DFT results

When rhombohedral molybdenum disulphide (under 1 GPa) is calculated with vdW-DF-cx, the theoretical minimum direct band gap is 1.806 eV. When BaInSb (P3m1) is calculated with DFT (LDA), the theoretical minimum direct band gap is 0.629 eV. When BiTlF6 (R-3) (biaxial ε∥ = +2.4%, (10-10) plane) is calculated with DFT (r2SCAN), the theoretical minimum direct band gap is 3.515 eV. When TlLaSTe (R3m) (keeping the KLaSTe lattice) is calculated with DD-PBE0, the theoretical minimum direct band gap is 2.719 eV. When ordered In0.25Ga0.75N (Pmm2) (under 8 GPa) is calculated with DFT (r2SCAN), the theoretical minimum direct band gap is 1.446 eV. In the lab, In0.25Ga0.75N (alloy, wurtzite, P63mc) shows a band gap of 2.71 eV (film, spectroscopic ellipsometry). When HfO2 (P42/nmc) (at 5 GPa) is calculated with N12-SX, the theoretical minimum direct band gap is 6.726 eV. In experiments on HfO2 (monoclinic, P21/c) at ambient pressure, the smallest direct gap is 5.61 eV (powder, 300 K, diffuse reflectance). We ran DFT (r2SCAN) on zinc-blende magnesium selenide ((001) biaxial strain, ε∥ = +1.6%, ε⊥ = 0) and found that its theoretical minimum direct band gap is 3.160 eV. Experimentally, unstrained MgSe (zincblende, F-43m) has a band gap of 4.0 eV. We ran DFT (PBEsol) on Ga2AlNP2 (I-4m2) and found that its theoretical minimum direct band gap is 0.613 eV. When LuCdPO (R-3m) (keeping the LuZnPO lattice) is calculated with HSE12, the theoretical minimum direct band gap is 1.544 eV. When Cd2STe (P-4m2) (+3.6% uniaxial strain along [100]) is calculated with GLLB-SC, the theoretical minimum direct band gap is 1.192 eV. We ran GW (G₀W₀@r2SCAN) on NaCu3Se2 (P-3m1) and found that its theoretical minimum direct band gap is 1.461 eV. We ran PBEsol+D3 on ordered Mg0.5Zn0.5O (P4/mmm) (under 15 GPa) and found that its theoretical minimum direct band gap is 3.671 eV. Measurements on Mg0.5Zn0.5O (alloy, P63mc) find a band gap of 4.5 eV (film). When ordered Ga0.5In0.5S (R3m) (keeping the ScInS2 lattice) is calculated with SCAN (remark: doubtful: a control may not isolate what it is meant to, or may not be quite as described), the theoretical minimum direct band gap is 1.077 eV. We ran SCAN on KBe4As3 (P4/mmm) and found that its theoretical minimum direct band gap is 1.163 eV. We ran DFT (LDA) on CsYS2 (P63/mmc) and found that its theoretical minimum direct band gap is 2.620 eV. When Cs2AgI (R3m) is calculated with hybrid DFT (HSE06), the theoretical minimum direct band gap is 2.293 eV.